First-principles data

r²SCAN+rVV10 gives the Na2Th3Te6 (001) surface in C2/m, monoclinic a surface energy of 0.3 J/m2.
G0W0 with spin-orbit coupling predicts that BaSr15Nb8O24N8 in Cm, monoclinic has a calculated band gap of 1.8 eV.
DFT-r2SCAN predicts that the (191) surface of Nb5Ga13 in Cmmm has a work function of 4.3 eV.
DFT-r2SCAN gives UCu2Si2 in I4/mmm, tetragonal a largest atomic moment of 2.34 μB, a magnetisation of 0.00 T, a size of the spin polarisation at Fermi level of 0.00 % and a lead of parallel spins over the best other order of -5 meV per magnetic atom. As measured, it has an ordered moment of 2 μB (for U, neutron powder diffraction) and a saturation moment per atom of 0.31 μB (single crystal, 4.2 K, magnetisation).